First-principles data

## NbWCo₈ [P4/m]
DFT-PBEsol results
total magnetic moment per atom: 0.72 μB per atom

## NaGaPH [P6₃mc]
DFT-PBEsol results
formation enthalpy: -0.36 eV per atom

## GeCl3 [R-3], at 1 GPa
G0W0+BSE results
optical transition energy (median): 10.87 eV

## Mn₃SnN [Cmcm]
DFT (LDA) results
average DOS within approximately ±0.2 eV of the Fermi level: 1.151 states/eV per atom
spin polarization P close to the Fermi level: -12.97 %
largest single-site spin moment (m_max): 2.295 Bohr magnetons
observed: Mn3SnN (T1 tetragonal (c/a > 1)): ordered moment 3.5 μB (for Mn, Mn(III) site, approximate, preliminary data, neutron diffraction)

## PuSi2 [I41/amd]
optB88-vdW+SOC results
remark: not the ground state
average DOS within approximately ±0.2 eV of the Fermi level: 2.164 states/eV per atom
largest single-site spin moment (m_max): 4.378 Bohr magnetons
largest single-atom μ_orb (magnitude): 2.115 Bohr magnetons

## CdSiO3 [P21/c], +2% uniaxial strain along [010], other dimensions held
DFT-r2SCAN results
remark: without LO-TO splitting
top zone-centre optical mode: 1099 1/cm

## Fe5Co6Ga [Cmmm], +2.25% shear strain between [001] and [010]
DFT-r2SCAN results
average DOS within approximately ±0.4 eV of the Fermi level: 0.274 states/eV per atom
spin polarization P close to the Fermi level: 8.92 %
largest single-site spin moment (m_max): 3.093 Bohr magnetons
E_strain: 2.681 meV per atom
τ: 3.347 GPa

## Mo₆C₅ [C2/m]
DFT-r2SCAN results
bulk modulus B: 200 GPa

## Zr₂TiCo₃Cu₆ [Cmcm]
DFT-r2SCAN results
atomic volume: 12.9 A^3/atom

## WPd₇ [I4/mmm]
vdW-DF-C09 results
average DOS within approximately ±0.2 eV of the Fermi level: 0.736 states/eV per atom

## Sr2SnCl8 [C2/m]
DFT-PBEsol results
energy at which optical absorption first reaches 10 per micrometre: 3.774 eV
reflectance at 589 nm: 11.85 %
index of refraction n for 589 nm light: 2.049
k at 589 nm: 0.037
index of refraction n for 193 nm light: 2.652
k at 193 nm: 0.728

## Cs₂SCl₂Br₄ [I4/mmm]
DFT-HSE06 results
formation enthalpy: -0.94 eV per atom

## BaZrO₃ [R3̄], using the SrZrO₃ cell parameters
DFT-r2SCAN results
C44: 42.44 GPa
ν_VRH: 0.338
speed of sound (longitudinal, polycrystalline): 5.634 km s⁻¹
transverse acoustic velocity v_T in polycrystalline form: 2.787 km s⁻¹
Debye temperature from elastic constants: 377.3 K
observed: unstrained BaZrO3 (Pm-3m): Poisson's ratio 0.31, Debye temperature 544 K (from elastic constants, ultrasonic pulse echo)

## CsNbS₂ [P6̄m2]
DFT-r2SCAN results
atomic volume: 22.6 A^3/atom

## In₅PSb₄ [Cmmm], 1 GPa
DFT-r2SCAN results
atomic volume: 26.9 A^3/atom

## HfZr₃SnO₁₀ [R3m]
DFT-r2SCAN results
a-axis lattice constant: 3.575 Å
c-axis lattice parameter: 44.38 Å
density: 7.412 g/cm3
average nearest-neighbor distance: 2.192 Å

## TaCoSe₅ [Cmcm]
optB88-vdW results
average DOS within approximately ±0.4 eV of the Fermi level: 0.655 states/eV per atom

## Ru6Al5P [Immm]
DFT-PBEsol results
atomic volume: 12.9 A^3/atom

## Na₂CN₂ [C2/m], +2% (001) biaxial strain
DFT-HSE06 results
d_max from N to its first coordination shell: 1.232 Å
out-of-plane strain normal to (001): -1.737 %

## Mo₃Pt₅ [P4/mmm]
PBEsol+DMFT results
maximum long-time d-shell magnetic moment in the paramagnetic phase: 0.163 Bohr magnetons
max. d-shell μ_inst: 1.774 Bohr magnetons
quasiparticle mass renormalization: 1.085

## α-KrF2 [I4/mmm]
rVV10 results
atomic volume: 18.3 A^3/atom

## Cd₄Te₃Se [P4̄3m]
bond-order (force field) results
atomic volume: 32.3 A^3/atom

## AlB₂ [P6/mmm]
HSE12 results
computed bandgap energy: 0.00 eV

## Zr2InN [P63/mmc], +1.6% biaxial strain in the (0001) plane, other dimensions held
DFT-HSE06 results
average DOS within approximately ±0.2 eV of the Fermi level: 0.354 states/eV per atom
E_strain: 8.880 meV per atom
mean in-plane stress σ_∥ (positive = tensile): 5.100 GPa

## SnPbGe₄Si₁₀ [Amm2], +0.75% (010) biaxial strain
evGW@r²SCAN results
computed smallest direct gap: 0.884 eV

## Cu₂MnSiS₃Se [Cm], 2.5 GPa
DFT-HSE06 results
computed bandgap energy: 2.40 eV

## BaCa₃Se₄ [Imma]
DFT-PBEsol results
ΔE vs. P4/mmm order: -4.194 meV per atom
hole effective mass m_h* harmonically averaged over directions: 0.412 mₑ

## HfFe₄Pd [F4̄3m]
DFT-PBEsol results
total magnetic moment per atom: 1.27 μB per atom

## TaNb₂W₄Cu [R3̄m]
MACE-MPA-0 (machine-learned potential) results
bulk modulus B: 257 GPa

## TiGeSe [P4/nmm]
CHGNet 0.3.0 (machine-learned potential) results
atomic volume: 17.2 A^3/atom

## In₄SbAs₃Ge₄S₄ [R3m]
DFT-r2SCAN results
atomic volume: 26.1 A^3/atom

## RuAl₂ [Fm3̄m]
MACE-MPA-0 (machine-learned potential) results
bulk modulus B: 124 GPa